BaAuSn (P63/mmc)
functional: r2SCAN
largest atomic moment: 0.06 μB
magnetisation: 0.03 T
size of the spin polarisation at Fermi level: 61 %
lead of parallel spins over the best other order: 7 meV per magnetic atom

ZnBe2N2 (Amm2)
functional: HSE06
calculated band gap: 3.48 eV

Ca4TeSeS2 (R-3m)
functional: HSE06
calculated band gap: 2.08 eV

SrY2Zn2Bi4 (P63/mmc)
functional: r2SCAN
formation energy: -0.65 eV per atom

ZnFeO2 (Pna21)
functional: PBE+U
volume: 12.7 Å³ per atom

Ca2Hg2FeO5 (C2/m)
functional: r2SCAN+U
largest atomic moment: 3.70 μB
magnetisation: 0.00 T
lead of parallel spins over the best other order: -103 meV per magnetic atom

Na3Bi (Fm-3m)
functional: HSE06
calculated band gap: 0.18 eV
observed: Na3Bi (P63/mmc): band gap = 0.36 eV (film, 1 layer, 5 K, scanning tunnelling spectroscopy)

ScPtGe (Pnma)
functional: r2SCAN
energy to give off solid Sc: 2.51 eV per atom

NiFeReO6 (P-421m)
functional: r2SCAN+U
density: 6.94 g/cm³
energy above competing phases: 76 meV/atom

KInBi2 (Imm2)
functional: PBE
density: 6.15 g/cm³
energy above competing phases: 40 meV/atom
cohesive energy: 2.25 eV/atom
states at Fermi level: 0.27 per eV per atom

LiMn2SnSe4 (I-42m)
functional: PBE
largest atomic moment: 3.96 μB
magnetisation: 0.00 T
size of the spin polarisation at Fermi level: 0.0 %
lead of parallel spins over the best other order: -26 meV per magnetic atom

chalcopyrite CuInSe2 (I-42d)
functional: HSE06+D3
formation energy: -0.54 eV per atom
observed: formation enthalpy = -200 kJ/mol